Simulation summary

| Formula | Space group | Case | Method | Remark | Volume [Å³ per atom] | expt. |
|---|---|---|---|---|---|---|
| BiSeBr | P63mc | - | rVV10 | - | 32.2 | - |
| CaPt3P | P4mm | - | PET-MAD-S 1.6 (machine-learned potential) | - | 17.5 | - |
| TaBiO5 | C2/c | - | vdW-DF | - | 18.1 | - |
| ordered Rb0.5K2.5P | P3m1 | - | DFT-PBEsol | - | 35.0 | - |
| NbBTe | R-3m | - | rVV10 | - | 17.4 | - |
| Ga3Al3P2Sb4 | P3m1 | +0.75% [11-20] uniaxial strain | DFT (r2SCAN) | - | 26.2 | - |
| Ge2As2Te5 | P-3m1 | (10-10) in-plane biaxial strain of -1.6% | rVV10 | - | 28.4 | - |
| Rb2N3I | P4/mbm | - | DFT (r2SCAN) | - | 26.5 | - |
| MoCoRh5Ge | Pmmm | - | HSEsol | - | 13.0 | - |
| 3R-GaSe | - | - | DFT (LDA) | - | 23.4 | GaSe (P63/mmc): volume = 24.24 Å³/atom (diffraction) |
| Ta3W2Ti | P3m1 | - | DFT-PBEsol | - | 16.6 | - |
| NbCo5 | Cmmm | - | HSE12s | doubtful: the cell isn't fully relaxed | 13.8 | - |
| Li2SiSe3 | Imm2 | - | DFT (LDA) | - | 21.7 | - |
| half-Heusler NaZnSb | - | - | DFT (LDA) | - | 21.9 | NaZnSb (P4/nmm): volume = 24.61 Å³/atom (diffraction) |
| NaAu2Cl3 | I4/mmm | - | hybrid DFT (HSE06) | doubtful: it relaxed to a cell whose proportions differ from the given one's by over 8% | 29.4 | - |
| ordered Hf0.5Ti0.5Sn | P4/mmm | - | DFT-PBEsol | - | 20.1 | - |
| WC-type NbN | P-6m2 | (10-10) in-plane biaxial strain of -1% | DFT (LDA) | - | 10.5 | unstrained NbN (P-6m2): volume = 10.44 Å³/atom (diffraction) |
| TiRuCoGa | F-43m | at p = 4 GPa | DFT-PBEsol | - | 12.6 | - |
| TaNO | I41md | -1.5% biaxial strain in the (001) plane | DFT (r2SCAN) | - | 13.0 | unstrained TaNO (P21/c): volume = 10.66 Å³/atom (diffraction) |
| chalcopyrite CdSnAs2 | I-42d | (100) in-plane biaxial strain of -1% | PET-OMat-S (machine-learned potential) | - | 29.4 | - |
| ScAgS2 | C2 | - | DFT-PBEsol | - | 18.8 | - |
| GaAlAsN | Pmc21 | - | DFT (r2SCAN) | - | 15.9 | - |
| BeMg2CdTe4 | Cm | - | PET-OMAD-S (machine-learned potential) | - | 30.4 | - |
| GaVO4 | I41/amd | at p = 6 GPa | DFT (r2SCAN) | - | 10.5 | - |
| Zr2Zn | I4/mmm | - | DFT-PBEsol | - | 19.7 | - |
| W3VSi2C6 | P3m1 | - | DFT-PBEsol | - | 11.6 | - |
| CdZn5S6 | R3m | - | DFT-PBEsol | - | 20.1 | - |
| Cu3TaS2Te2 | Cmm2 | +1.5% [010] uniaxial strain | DFT (r2SCAN) | - | 23.8 | - |
| Ga4BAs3Sb2 | R3m | - | PET-OMat-S (machine-learned potential) | - | 24.2 | - |
| HfNb2TaN4 | P3m1 | - | PET-OMat-S (machine-learned potential) | - | 11.0 | - |
| CsRbHBr | R3m | - | PET-MAD-S 1.6 (machine-learned potential) | - | 37.2 | - |
| MgPd2Sb | Immm | - | DFT-PBEsol | - | 16.8 | - |